HISS+SOC run on (110) MgCd2Se3 surface (No. 12), slab thickness = 11.2 Å finished: computed minimum direct band gap = 1.976 eV
DFT-HSE06 run on UBi2O6 (No. 164) finished: computed minimum direct band gap = 3.255 eV
HSEsol run on Sc2Te3 (No. 12) finished: computed minimum direct band gap = 1.529 eV
DFT-PBEsol run on (11-20) InAsF6 surface (No. 148), slab thickness = 7.6 Å finished: computed minimum direct band gap = 3.734 eV
DFT-HSE06 run on (101) LaNbO4 surface (No. 88), slab thickness = 14.6 Å finished: computed minimum direct band gap = 5.412 eV [experimental value: LaNbO4 (C2/c): optical gap 4.35 eV (from a fit that allows for excitons, at an unstated temperature, by diffuse reflectance, on a powder)]
DFT (LDA) run on InAl3As3Sb (Cm), (010) surface, 8.3 Å film finished: computed minimum direct band gap = 1.384 eV
HISS run on (100) FrAuI2Cl surface (No. 139), slab thickness = 16.2 Å finished: computed minimum direct band gap = 1.961 eV
DFT-HSE06 run on (010) In2ZrF6 surface (No. 12), slab thickness = 3.9 Å finished: computed minimum direct band gap = 4.834 eV
DFT-r2SCAN run on (11-20) HgAlSCl surface (No. 156), slab thickness = 9.1 Å finished: computed minimum direct band gap = 2.017 eV
HSE12 run on InGeTe3 (P-31m) finished: computed minimum direct band gap = 1.527 eV
DFT (LDA) run on (010) Na2HOBr surface (No. 11), slab thickness = 7.4 Å finished: computed minimum direct band gap = 3.539 eV
DFT-r2SCAN run on InAl2As3 (No. 36) finished: computed minimum direct band gap = 1.745 eV